First-principles data

AuMoV<sub>2</sub> [P4/mmm], Hg substitutional on Au, site fraction 1/8 / r2SCAN meta-GGA / DOS within ~0.4 eV of E<sub>F</sub>: 1.030 states/eV per atom
NiS<sub>4</sub>Ta<sub>2</sub> [P-3m1] / r²SCAN-L / DOS within ~0.2 eV of E<sub>F</sub>: 0.432 states/eV per atom / spin polarization near the Fermi level: -4.39 % / largest single-site spin moment (m<sub>max</sub>): 0.839 μ_B
Co2FeAl [Fm-3m], Ru substituting for Co, 25% Ru / WC / DOS within ~0.4 eV of E<sub>F</sub>: 0.473 states/eV per atom / spin polarization near the Fermi level: 10.67 % / total spin moment per cell: 9.125 μ_B / largest single-site spin moment (m<sub>max</sub>): 2.733 μ_B
Ag<sub>2</sub>GaInY<sub>4</sub> [R-3m] / r²SCAN+D3(BJ)-ATM / DOS within ~0.2 eV of E<sub>F</sub>: 0.644 states/eV per atom
Al<sub>2</sub>Fe<sub>3</sub>Ge(10-10) surface [P6<sub>3</sub>/mmc], d<sub>slab</sub> = 12.6 Å / HSE06 hybrid DFT / work function φ: 4.31 eV
AuLiP<sub>2</sub>(010) surface [C2/m], d<sub>slab</sub> = 8.0 Å / r2SCAN meta-GGA / work function φ: 4.89 eV
Ba<sub>2</sub>Ge<sub>4</sub>IrPt<sub>3</sub> [P-4m2], Sr substitutional on Ba, site fraction 1/8 / r²SCAN+SOC (remark: doubtful: it includes the strain energy of another functional's geometry) / substitution energy: -0.26 eV
Al<sub>3</sub>Ru<sub>2</sub> [I4/mmm] / r²SCAN+rVV10 / DOS within ~0.2 eV of E<sub>F</sub>: 0.241 states/eV per atom
AuNi(001) surface [P4/nmm], d<sub>slab</sub> = 6.9 Å / HSE06 hybrid DFT / DOS within ~0.2 eV of E<sub>F</sub>: 0.277 states/eV per atom / spin polarization near the Fermi level: -21.50 % / largest single-site spin moment (m<sub>max</sub>): 0.833 μ_B
Nb2Ir2In [P4/mbm], (100) surface, 11.5 Å film / r²SCAN+D3(BJ)-ATM / DOS within ~0.2 eV of E<sub>F</sub>: 0.725 states/eV per atom
α-quartz silicon dioxide, vanadium substitutional on Si, site fraction 1/9 / r2SCAN meta-GGA / calculated energy gap between occupied and unoccupied states: 0.768 eV
alpha-NbPt<sub>3</sub>, Pd substitutional on Pt (site 2 of 2), site fraction 1/24 / HSE06 hybrid DFT / substitution energy: 0.27 eV
Zn3PBrI2 [Pm], Cd substituting for Zn (site 3 of 3), 1 in 12 / r²SCAN+D4 / calculated max. energy gap near E<sub>F</sub>: 2.071 eV / calculated energy gap between occupied and unoccupied states: 2.071 eV
Al<sub>2</sub>CuPt<sub>2</sub>Ti [P2/m], neutral Ti-on-Pt antisite defect (13-fold site), 36-atom simulation cell / SOGGA / DOS within ~0.4 eV of E<sub>F</sub>: 0.524 states/eV per atom
Ge<sub>13</sub>Sn [Imm2] / GFN1-xTB (tight binding) / DOS within ~0.4 eV of E<sub>F</sub>: 0.073 states/eV per atom
Al2PAs [I-42d], (110) surface, 9.8 Å film / WC / calculated E<sub>gap</sub>: 0.88 eV
Ca<sub>2</sub>Sr<sub>5</sub>(010) surface [C2/m], d<sub>slab</sub> = 8.7 Å / MGGAC / DOS within ~0.2 eV of E<sub>F</sub>: 0.910 states/eV per atom
Ta2NbMoCo8 [P3m1], neutral Ta vacancy (next to 12 Co, 1 Mo and 3 Nb), 36-atom cell / DFT (PBEsol) / average outward displacement of the defect's nearest neighbors: -0.042 Å / maximum displacement of a host atom from its unrelaxed position: 0.306 Å
GeSi<sub>5</sub>V<sub>2</sub>W [C2] / r2SCAN meta-GGA / volume per atom: 13.1 Å3/atom
FrSnAs [P63mc], (10-10) surface, 11.0 Å film / DFT (PBEsol) (remark: doubtful) / work function φ: 2.82 eV
MgNiO<sub>3</sub>(001) surface [Pnma], d<sub>slab</sub> = 7.3 Å / HSE06 hybrid DFT / electron affinity χ: 6.07 eV
K3F2Br [Immm] / HSE06 hybrid DFT / calculated E<sub>gap</sub>: 5.84 eV
Ge<sub>2</sub>NaPd<sub>3</sub> [Imma], Cu substitutional on Pd (site 2 of 2), site fraction 1/18 / HSE06 hybrid DFT / DOS within ~0.4 eV of E<sub>F</sub>: 0.173 states/eV per atom
HgSSeZn [Pm] / HSE06 hybrid DFT / volume per atom: 24.4 Å3/atom
Br<sub>2</sub>FY [Immm], sheet, 3-layer slab / HSE06+D3 / average nearest-neighbor distance: 2.482 Å / thickness d from the bottommost to the topmost atom: 17.34 Å / average layer spacing d<sub>avg</sub>: 6.753 Å
γ-germanium(IV) nitride, Ti substitutional on Ge (6-fold site), site fraction 1/24 / SevenNet-l3i5 (machine-learned potential) / substitution energy: -3.04 eV
MgPSe<sub>3</sub> [R-3] / HSEsol / calculated E<sub>gap</sub>: 3.00 eV
PuCl3 [P63/m], neutral He interstitial, 24-atom cell / optPBE-vdW (remark: doubtful) / DOS within ~0.4 eV of E<sub>F</sub>: 1.378 states/eV per atom / spin polarization near the Fermi level: 100 %
Ge<sub>7</sub>Sn<sub>5</sub> [P3], Al substitutional on Sn (next to 1 Ge and 3 Sn), site fraction 1/15 / revTPSS / DOS within ~0.4 eV of E<sub>F</sub>: 0.136 states/eV per atom
CoNi<sub>2</sub>Pd [Cm], neutral Ni-on-Co antisite defect, 36-atom simulation cell / DFT (PBEsol) / DOS within ~0.4 eV of E<sub>F</sub>: 1.256 states/eV per atom / spin polarization near the Fermi level: -63.21 % / total spin moment per cell: 28.46 μ_B / largest single-site spin moment (m<sub>max</sub>): 1.814 μ_B
Ag3Zn2Al6 [R-3m], Sn substituting for Al (next to 9 Al and 3 Zn), 1 in 24 / r²SCAN+D3(BJ)-ATM (remark: doubtful: it includes the strain energy of another functional's geometry) / substitution energy: 0.89 eV
h-yttrium indate / DSH / calculated max. energy gap near E<sub>F</sub>: 4.698 eV / calculated energy gap between occupied and unoccupied states: 4.698 eV; vs experiment: band gap 3.8 eV (powder, diffuse reflectance edge)